First-principles data

| Compound | Space group | System | Theory | Remark | Result | lab value |
|---|---|---|---|---|---|---|
| Cu2PbO2 | C2/c | - | HSE | - | calculated min. direct gap 1.72 eV | band gap 1.7 eV (powder, optical measurement) |
| CdBi4Te7 | P-3m1 | (0001) face | the study of adsorption in HSE06 (starting from r2SCAN+D4's structures) | - | CO adsorption energy (HSE06) -0.12 eV | - |
| wurtzite-stannite copper zinc silicon selenide | - | - | DD-r2SCANH with spin-orbit coupling | - | minimum direct energy gap less the fundamental gap with the dielectric-dependent hybrid DD-r²SCANH 0.00 eV | - |
| GaTi4C2 | Cmcm | - | r²SCAN | - | hydrogen adsorption energy minus nitrogen adsorption energy with the r2SCAN meta-GGA functional 1.43 eV | - |
| Bi2GeTe4 | R-3m | Hf substituting for Bi (HfBi) | a hydrogen-like model (on r2SCAN+rVV10's band mass) | a hydrogen-like estimate | depth of the deepest CTL from the closest band edge (HSE06 hybrid functional) 0.00 eV; E_C − E_D for Hf (HSE06) 0.00 eV | - |
| BiY2O2 | I4/mmm | (101) face | r²SCAN | - | surface energy γ 0.85 J/m^2 | - |
| HgLi2SiO4 | I-42m | - | G₀W₀@r2SCAN | - | bandgap calculated with G0W0 3.49 eV | - |
| AgMg2Eu | Cmcm | - | r²SCAN | - | net magnetic moment μ 0.00 Bohr magnetons per atom | - |
| alpha-bismuth telluride | - | - | HSE06+D3 | relaxed again to a volume 9% smaller than its try's | HSE06-calculated position of the strongest infrared absorption line 71 cm⁻¹; maximum IR mode intensity calculated with HSE06 2555 km/mol per formula unit; ΣI_IR/V (all modes, HSE06) 18.64 km/mol per Å³; HSE06 intensity of the strongest IR band as a share of the total IR intensity 85 %; HSE06 maximum zone-center phonon frequency without the non-analytical term correction 154 cm⁻¹ | highest zone-centre phonon 134 cm⁻¹ (single crystal, 298 K, A1g Raman mode, bulk, Raman spectroscopy) |
| Zn2La4O | I4/mmm | (001) face | r²SCAN | on (001), next to La and Zn | kinetic barrier to dissociation of surface-bound H2 with the r2SCAN meta-GGA 0.39 eV; kinetic barrier to dissociative adsorption of H2 gas with the r2SCAN meta-GGA 0.29 eV; r2SCAN dissociative adsorption energy of H2 (adjacent fragments) -0.77 eV; transition-state energy E_TS for dissociative adsorption of H2 (r²SCAN) 0.29 eV | - |
| Hf4CuN2 | Cmcm | (130) surface | r²SCAN | - | work function φ 3.70 eV | - |
| Ga7Te10 | R32 | - | r2SCAN with spin-orbit coupling | - | valence-band-edge spin splitting calculated with r²SCAN 13 meV; coefficient of the k-linear term in the valence-band-edge spin splitting calculated with r2SCAN 0.14 eV Å; proportion of Rashba-type spin texture at the VB edge calculated with r²SCAN 0.00 %; fraction of the valence-band-edge spin texture along a single axis (r2SCAN) 40 %; overall weight of one spin axis in the VB-edge spin texture with the r2SCAN meta-GGA 36 % | - |
| In2Te2Se | Cc | - | r2SCAN+rVV10 | - | ΔE_f -0.49 eV atom⁻¹ | - |
| Mg2CdZnS4 | Pmn21 | (010) surface | r²SCAN | - | IP 6.70 eV | - |
| Mo2VTi2 | R-3m | (0001) face | GGA-PBEsol | - | surface energy γ 2.53 J/m^2 | - |
| sillimanite (Al2SiO5) | Pnma | - | HSE | - | calculated min. direct gap 7.23 eV | band gap 9.1 eV (single crystal, XPS valence edge plus core-level electron energy loss onset) |
| Sn2Te5 | C2/m | interstitial Co | r2SCAN+rVV10, against HSE06's band edges | - | acceptor level above the VBM 0.24 eV; ionization energy of the deepest defect level, measured from the nearer band edge 0.15 eV | - |
| NaErTi2O6 | Pmn21 | - | the study of doping limits (r2SCAN, against HSE06's band edges) | - | upper limit of the Fermi level under n-type doping, measured down from the CBM 0.31 eV; p-type Fermi-level pinning energy above the valence-band maximum 2.39 eV | - |
| Ga2GeTe | I-42d | - | G₀W₀@r2SCAN (with r2SCAN's spin-orbit coupling added) | - | calculated lowest direct energy gap at the G0W0 level including spin–orbit interaction 0.90 eV; calculated difference between the direct and fundamental band gaps (G0W0+SOC) 0.00 eV | - |
| ScBiO4 | I41md | - | HSE | - | calculated min. direct gap 1.39 eV; calculated band gap in the presence of spin-orbit coupling 1.42 eV | - |
| InMg2CuS4 | I-42m | - | the study of doping limits (r2SCAN+rVV10, against HSE06's band edges) | - | upper limit of the Fermi level under n-type doping, measured down from the CBM 0.58 eV; p-type Fermi-level pinning energy above the valence-band maximum 0.86 eV; minimum of the electron and hole doping limits 0.58 eV | - |
| ordered AlSb0.875P0.125 | F-43m | - | HSE | - | calculated band gap in the presence of spin-orbit coupling 1.04 eV; crystal density 4.06 g/cm³; energy above the convex hull of competing phases 35 meV per atom | - |
| ordered MgGe0.5Si0.5N2 | I-4 | - | HSE | - | calculated bandgap 4.78 eV | - |
| Mg3Ni3MnO8 | R-3m | neutral Ni vacancy | r2SCAN+U | - | vacancy-induced change in total magnetic moment -4 μB | - |
| TiNi2Cu | Pmmn | (001) surface, no spin | r²SCAN | - | work function φ 4.74 eV | - |
| BaW2O9Te | Pnma | gap: HSE06 | the Bethe-Salpeter equation (on r2SCAN's bands, from HSE06's gap) | - | E_opt (lowest bright exciton, band gap from HSE06) 3.78 eV | - |
| NaCHN4·H2O | Pmma | scheme: MBD-FI, parts: layers | HSE06+MBD-FI (on r2SCAN+rVV10's structures) | unreliable with an alkali metal | interlayer binding energy (HSE06+MBD-FI) 52.9 meV Å⁻² | - |
| CuPt5 | C2/m | - | r²SCAN | - | mean surface energy of the equilibrium morphology 1.77 J/m^2; flatness of the minimum-surface-energy crystal shape 1.012; Wulff shape elongation 1.02; sphericity of the equilibrium crystal shape 0.92; formation energy of a 5 nm nanoparticle 0.146 eV atom⁻¹ | - |
| SnY27N26 | Fm-3m | - | r2SCANh | the magnetic order is undecided | highest magnetic moment on any atom 0.31 μB; magnetization 0.02 T | - |
| ZnLa2O4 | Pnma | - | DD-r2SCANH with spin-orbit coupling | - | minimum direct energy gap less the fundamental gap with the dielectric-dependent hybrid DD-r²SCANH 0.04 eV | - |
| wolframite InTaO4 | P2/c | (010) surface | r²SCAN | - | depth of the conduction band minimum below the vacuum level in semilocal DFT 2.94 eV; ionisation energy I at the semilocal level 7.21 eV | - |
| Mo10Tl3O30 | C2/m | - | r²SCAN | - | shear modulus 33 GPa; E 82 GPa | - |